Sc2OSe2 in C2/m was studied in r2SCAN+rVV10, where its cell volume per atom equals 19 Å³/atom. Within r2SCAN+rVV10, LiBe2GaSe4 in Pc is found to have a cell volume per atom of 20 Å³/atom. InBi3 in #164 was studied in r2SCAN+rVV10, where its cell volume per atom equals 35 Å³/atom. Experiment gives TaON (P21/c) a volume of 10.76 Å³/atom (diffraction). Within rev-vdW-DF2, TaON in #29 is found to have a cell volume per atom of 10 Å³/atom.